DFT results

crystal, space group, system, functional, remark, result, lab value
RuPt2PdSi4, "Pm, no. 6", -, GGA-PBEsol, -, formation energy per atom -0.73 eV per atom, -
ordered HfS0.4Se1.2Te0.4, "P3m1, no. 156", under biaxial strain of +2.4% in the (0001) plane, LAK, -, calculated Eg 0.16 eV, -
In6GaSb7, "R3, no. 146", -, MACE-MPA-0 (machine-learned potential), -, formation energy per atom -0.12 eV per atom, -
Sc9Pd11, "I4/m, no. 87", at 4 GPa, PET-OMat-S (machine-learned potential), -, volume 17.3 Å3/atom, -
EuHCl, "P4/nmm, no. 129", -, PBE0, -, calculated Eg 2.69 eV, -
Hg4GeSTe4, "I4mm, no. 107", -, optB88-vdW, -, average DOS within approximately ±0.2 eV of the Fermi level 0.375 states/eV per atom, -
Ba2Sr4TiO8, I4/mmm, -, MACE-MPA-0 (machine-learned potential), -, formation energy per atom -2.83 eV per atom, -
ordered AgCl0.5I0.5, "P3m1, no. 156", +0.5% uniaxial deformation along [11-20], GGA-PBEsol, -, ⟨ε⊥⟩ -0.217 %, -
Cd2B2SiO7, "P-421m, no. 113", -, SevenNet-0 (machine-learned potential), -, c44 36.25 GPa; Poisson's ratio (Hill) 0.323; isotropic aggregate VP 6.712 km s⁻¹; isotropic aggregate VS 3.431 km s⁻¹; Debye temperature from elastic constants 525.6 K, -
BeO, "P42/mnm, no. 136", -1% uniaxial deformation along [100], HSE, -, volume 7.1 Å3/atom, unstrained BeO (P42/mnm): volume 6.97 Å³/atom (diffraction)
HfGe, "P63/mmc, no. 194", -, r²SCAN, -, formation energy per atom -0.59 eV per atom, -
ZnCu7, Fm-3m, -, BEEF-vdW, -, volume 12.6 Å3/atom, -
YC, "P-6m2, no. 187", -, optB88-vdW, -, volume 16.6 Å3/atom, -
TaVW2C3, "R3m, no. 160", -, PET-OMat-S (machine-learned potential), -, lowest optical phonon frequency at Γ (imaginary shown as negative) 53.61 cm⁻¹, -
ordered Cs1.5K1.5P, "R-3m, no. 166", -, vdW-DF-cx, -, calculated Eg 0.00 eV, -
ordered Ba2.5Sr0.5Ti2O7, "Amm2, no. 38", at 4.5 GPa, r²SCAN, -, electron effective mass 0.66 m_e, -
TiRuO3, "R3c, no. 161", -, evGW0@r²SCAN, -, calculated Eg 1.13 eV, -
RbKNaSb, "P-3m1, no. 164", -, r²SCAN, -, formation energy per atom -0.57 eV per atom, -
La3CuSiSe7, "P63, no. 173", -, N12, doubtful: it includes the strain energy of another functional's geometry, formation energy per atom -1.42 eV per atom, -
ScAgMo2O8, "P-3m1, no. 164", -, GGA-PBEsol, -, static dielectric constant 11.1, -
PtAu2AgIn2, "R3m, no. 160", -, r²SCAN, -, formation energy per atom -0.14 eV per atom, -
CrWRh10, "Cm, no. 8", fixed CrWCo10 cell, r²SCAN, -, average DOS within approximately ±0.4 eV of the Fermi level 0.717 states/eV per atom, -
W2NbAl5, "I4/mmm, no. 139", -, PET-OMAD-S (machine-learned potential), without LO-TO splitting, ω_max(Γ) 352 cm⁻¹, -
Zr4C3P, "R-3m, no. 166", -, HSE, -, calculated Eg 0.00 eV, -
SrPtPb, P213, -, GGA-PBEsol, -, volume 29.4 Å3/atom, -
HfSn2SSe5, "P3m1, no. 156", -, LDA, -, electron effective mass 0.39 m_e, -
KOsOBr4, C2/m, -0.8% uniaxial strain along [001], rev-vdW-DF2, -, volume 25.0 Å3/atom, -
Sc2CoGa2, "Amm2, no. 38", -, GGA-PBEsol, -, calculated Eg 0.00 eV, -
Cs4IrS4, C2/m, -, r²SCAN+D3(BJ), not the ground state, net magnetic moment μ 0.33 μB per atom, -
RaPbCl6, "R-3, no. 148", -, HSE, -, electron effective mass 0.60 m_e, -
In3Ga2BSb6, "P3m1, no. 156", -, r²SCAN0, "doubtful: the run may have ended in a false, metastable or unconverged electronic or spin state", calculated direct band gap 0.577 eV, -
L10 NiFe, -, -, MEAM (force field), -, lowest optical phonon frequency at Γ (imaginary shown as negative) 158.0 cm⁻¹, -